Computed values

Calculations on AlN (F-43m) with derived from a search for surface states (r²SCAN) yield a fraction of the bulk semilocal band gap retained at the surface of 84 %. With a fit to the RPA's screening (on r²SCAN's bands), we obtain for Ca4ZnO5 (I4) an inverse screening length of 1.45 Å⁻¹. Calculations on Zn3Tl4F10 (I4/mmm) with r²SCAN+rVV10 yield a ρ of 7.92 g/cm^3, an energy relative to competing phases of 0 meV/atom and a cohesive energy (E_coh) of 3.69 eV/atom. With r2SCAN, we obtain for Ag4SiO4 (P42/n) a ρ of 6.65 g/cm^3, an energy relative to competing phases of -9 meV/atom and a cohesive energy (E_coh) of 4.17 eV/atom. As measured, TaN (phase not stated) has a density of 14.1 g/cm³ (X-ray density). Calculations on WC-type TaN with PBEsol yield a ρ of 15.23 g/cm^3, an energy relative to competing phases of 10 meV/atom and a density of states at the Fermi energy of 0.03 per eV per atom. With G0W0@r²SCAN (with r²SCAN's spin-orbit coupling added), we obtain for GaAl3N4 (Pm) a theoretical minimum direct band gap (G0W0+SOC) of 5.52 eV and a theoretical G₀W₀+SOC gap difference Eg(direct) − Eg(fundamental) of 0.00 eV. With r2SCAN, we obtain for La2Pd5Ge2 (R-3m) an elastic shear modulus of 29 GPa and an elastic modulus (E) of 80 GPa. Experimentally, OsSbTe (P21/c) has a density of 10.96 g/cm³ (arsenopyrite type, 298 K, X-ray density). With r2SCAN, we obtain for OsSbTe (P21/c) a ρ of 10.76 g/cm^3, an energy relative to competing phases of -6 meV/atom and a cohesive energy (E_coh) of 4.45 eV/atom. Calculations on Nb2Ti3B6 (Cmmm) with PBEsol yield a mean atomic volume of 10.1 A^3/atom. Calculations on ZrSc4N4 (I4/m) with r2SCAN yield a formation enthalpy of -1.89 eV/atom. With r2SCAN, we obtain for the (104) face of CuPt4CoFe2 (P4mm) a specific surface energy of 1.83 J/m². As measured, Ba0.25Sr0.75TiO3 (alloy, Pm-3m) has a band gap of 3.4 eV (film, UV-vis spectrophotometry). Calculations on Ti4Sr3BaO12 (I4mm) with an optimally tuned hybrid with spin-orbit coupling yield a theoretical energy band gap of 3.71 eV.